PBEsol0 run on tetragonal strontium titanate (I4/mcm, tetragonal), [100] axis strained uniaxially by -1% finished: computed smallest direct gap = 4.082 eV; vs expt.: unstrained SrTiO3 (perovskite, I4/mcm): band gap 3.26 eV (single crystal, 3 K, optical absorption)
HSE06 run on AlN (P42/mnm), at 3 GPa finished: computed smallest direct gap = 5.322 eV; vs expt.: AlN (F-43m): smallest direct gap 5.93 eV (film, spectroscopic ellipsometry)
HSE06 run on Y2In3Ga3N8 (P3m1) finished: computed smallest direct gap = 1.578 eV
HSE06 run on Y2ScInN4 (P4mm, tetragonal), -2% (001) biaxial strain finished: computed smallest direct gap = 1.433 eV